ThTi$_6$N$_2$ [P1, triclinic]
functional: DFT-r2SCAN
remark: the magnetic order is undecided
maximum local magnetic moment: 0.14 μ_B
J$_s$: 0.00 T
magnitude of the spin polarization at the Fermi level: 0.00 %
energy change from FM to the most stable non-FM ordering: 0.0 meV per magnetic atom

NpPd$_2$Sb [Pnma, orthorhombic]
functional: r2SCAN+rVV10
remark: the magnetic order is undecided
maximum local magnetic moment: 3.59 μ_B
J$_s$: 0.00 T
magnitude of the spin polarization at the Fermi level: 0.00 %
energy change from FM to the most stable non-FM ordering: -2 meV per magnetic atom

Sc$_2$MnAlBi [Cmcm, orthorhombic]
functional: r2SCAN+rVV10
maximum local magnetic moment: 3.35 μ_B
J$_s$: 0.00 T
magnitude of the spin polarization at the Fermi level: 0.00 %
energy change from FM to the most stable non-FM ordering: -80 meV per magnetic atom

Ir$_2$MnGa [P4/mmm, tetragonal]
functional: DFT-r2SCAN
maximum local magnetic moment: 3.75 μ_B
J$_s$: 0.00 T
magnitude of the spin polarization at the Fermi level: 0.00 %
energy change from FM to the most stable non-FM ordering: -17 meV per magnetic atom

Mn$_4$AlSi$_3$ [Cmcm, orthorhombic]
functional: DFT-r2SCAN
maximum local magnetic moment: 3.02 μ_B
J$_s$: 0.00 T
magnitude of the spin polarization at the Fermi level: 0.00 %
energy change from FM to the most stable non-FM ordering: -37.1 meV per magnetic atom

langbeinite-type Cs$_2$Ni$_2$Mo$_3$O$_{12}$
functional: r2SCAN+U
remark: the magnetic order is undecided
maximum local magnetic moment: 1.72 μ_B
J$_s$: 0.00 T
energy change from FM to the most stable non-FM ordering: -1 meV per magnetic atom

CrVSbTe3 [Pnma]
functional: r2SCAN+rVV10
maximum local magnetic moment: 3.16 μ_B
J$_s$: 0.00 T
magnitude of the spin polarization at the Fermi level: 0.00 %
energy change from FM to the most stable non-FM ordering: -11.3 meV per magnetic atom

PrZn$_3$MnN$_4$ [P3m1, trigonal]
functional: DFT-r2SCAN
remark: 4f moments left out; the magnetic order is undecided
maximum local magnetic moment: 3.43 μ_B
J$_s$: 0.40 T
magnitude of the spin polarization at the Fermi level: 100 %
energy change from FM to the most stable non-FM ordering: 1 meV per magnetic atom

MnRh$_3$Sb$_4$ [Aem2, orthorhombic]
functional: r2SCAN+rVV10
maximum local magnetic moment: 3.51 μ_B
J$_s$: 0.00 T
magnitude of the spin polarization at the Fermi level: 0.00 %
energy change from FM to the most stable non-FM ordering: -39.9 meV per magnetic atom

Heusler Co$_2$FeSi
functional: DFT-r2SCAN
maximum local magnetic moment: 3.10 μ_B
J$_s$: 1.59 T
magnitude of the spin polarization at the Fermi level: 70 %
experimental value: ordered moment = 2.6 μB (L2_1 full Heusler, for Fe, 300 K, XMCD at L2), saturation magnetisation = 1.546 T (bulk)

TiRuO$_4$ [P2$_1$/c, monoclinic]
functional: r2SCAN+U
maximum local magnetic moment: 0.98 μ_B
J$_s$: 0.00 T
energy change from FM to the most stable non-FM ordering: -166 meV per magnetic atom

Cr2Si5O12 [P-1]
functional: r2SCAN+U
maximum local magnetic moment: 2.90 μ_B
J$_s$: 0.00 T
energy change from FM to the most stable non-FM ordering: -284 meV per magnetic atom

Li3MnAl3O7 [R3m]
functional: DFT-HSE06
maximum local magnetic moment: 3.72 μ_B
J$_s$: 0.00 T
energy change from FM to the most stable non-FM ordering: -439 meV per magnetic atom

Sr4Ni2O7 [P21/c]
functional: r2SCAN+U
remark: the magnetic order is undecided
maximum local magnetic moment: 1.05 μ_B
J$_s$: 0.13 T
energy change from FM to the most stable non-FM ordering: 0.0 meV per magnetic atom

MnF$_2$ [P$\bar{3}$1m, trigonal]
functional: r2SCAN+U
maximum local magnetic moment: 4.30 μ_B
J$_s$: 0.50 T
energy change from FM to the most stable non-FM ordering: -20.5 meV per magnetic atom
experimental value: MnF2 (P42/mnm): ordered moment = 5.12 μB (for Mn, neutron powder diffraction)

ZnMo2O5 [Cc]
functional: DFT-r2SCAN
maximum local magnetic moment: 0.37 μ_B
J$_s$: 0.00 T

FeAlSb [F-43m]
functional: r2SCAN+rVV10
maximum local magnetic moment: 2.12 μ_B

Ba$_6$Ni$_3$O$_{11}$ [Immm, orthorhombic]
functional: DFT-r2SCAN
remark: the magnetic order is undecided
maximum local magnetic moment: 0.82 μ_B
J$_s$: 0.10 T
magnitude of the spin polarization at the Fermi level: 80 %
energy change from FM to the most stable non-FM ordering: 0.0 meV per magnetic atom

Ca$_3$Sb [P4$_2$/n, tetragonal]
functional: DFT-r2SCAN
remark: the magnetic order is undecided
maximum local magnetic moment: 0.03 μ_B
J$_s$: 0.01 T
magnitude of the spin polarization at the Fermi level: 11 %

MnRu$_3$Si$_6$ [P$\bar{4}$c2, tetragonal]
functional: DFT-r2SCAN
maximum local magnetic moment: 1.75 μ_B
J$_s$: 0.00 T
energy change from FM to the most stable non-FM ordering: -23 meV per magnetic atom

NiTeO$_3$ [P6$_3$, hexagonal]
functional: r2SCAN+U
maximum local magnetic moment: 1.70 μ_B
J$_s$: 0.00 T
energy change from FM to the most stable non-FM ordering: -2 meV per magnetic atom
experimental value: NiTeO3 (Pnma): ordered moment = 1.88 μB (for Ni, along b, 2.5 K, neutron powder diffraction)

CoZn [R$\bar{3}$m, rhombohedral]
functional: DFT-r2SCAN
maximum local magnetic moment: 1.87 μ_B
J$_s$: 0.85 T
magnitude of the spin polarization at the Fermi level: 65 %
energy change from FM to the most stable non-FM ordering: 5 meV per magnetic atom

MgFeSb4O12 [Cmmm]
functional: r2SCAN+U
maximum local magnetic moment: 3.46 μ_B
J$_s$: 0.00 T
energy change from FM to the most stable non-FM ordering: -5 meV per magnetic atom

VCr$_2$Cu [P4/nmm, tetragonal]
functional: DFT-r2SCAN
maximum local magnetic moment: 2.40 μ_B
J$_s$: 0.00 T
magnitude of the spin polarization at the Fermi level: 0.00 %